Q: What does HSE06+D3 give for C12H12P2S2 [#2] (under 3 GPa)?
A: The cell volume per atom is 9.5 A^3/atom.

Q: What does optB88-vdW give for MgZn7S7Se [P3m1] (on the lattice of CdZn7S7Se)?
A: The calculated Eg^dir is 1.632 eV.

Q: What does HSE06 give for ordered In0.2Ga0.8P0.8Sb0.2 [#44] (+2% (001) biaxial strain, out-of-plane dimension fixed)?
A: The calculated VBM–CBM gap is 0.75 eV.

Task: estimate the PET-OMAD-S (machine-learned potential) result for indium bismuthide [#187] (under uniaxial strain of -2% in the [0001] direction) (remark: doubtful: it relaxed to a cell whose proportions differ from the given one's by over 8%).
Answer: elastic strain energy 1.885 meV/atom and σ (uniaxial, tension positive) -1.108 GPa

Q: What does HSE06 give for Na2Ni3O4 [#71]?
A: The calculated VBM–CBM gap is 2.71 eV.

Q: What does PBEsol give for CrZn [#129] (up-up-down-down antiferromagnetic order)?
A: The highest spin moment of any atom is 0.000 Bohr magnetons, the total energy with respect to the solution started from parallel spins is 0.000 meV per Cr atom and the electronic density of states near the Fermi level (within about 0.4 eV) is 0.691 states/eV per atom.

Task: estimate the BEEF-vdW result for cupric fluoride [#205].
Answer: ΔEf -1.55 eV/atom
In experiments on CuF2 (P21/c), the formation enthalpy is -544 kJ/mol (298 K, thermochemical tables).

Task: estimate the PBEsol result for NaSc2SbO6 [#146].
Answer: elastic constant C33 196.7 GPa, elastic constant C44 58.73 GPa, VRH Poisson's ratio 0.294, aggregate compressional wave velocity VP 6.864 km/s, polycrystalline transverse sound velocity 3.708 km/s and Debye temperature ΘD from the average sound velocity 535.6 K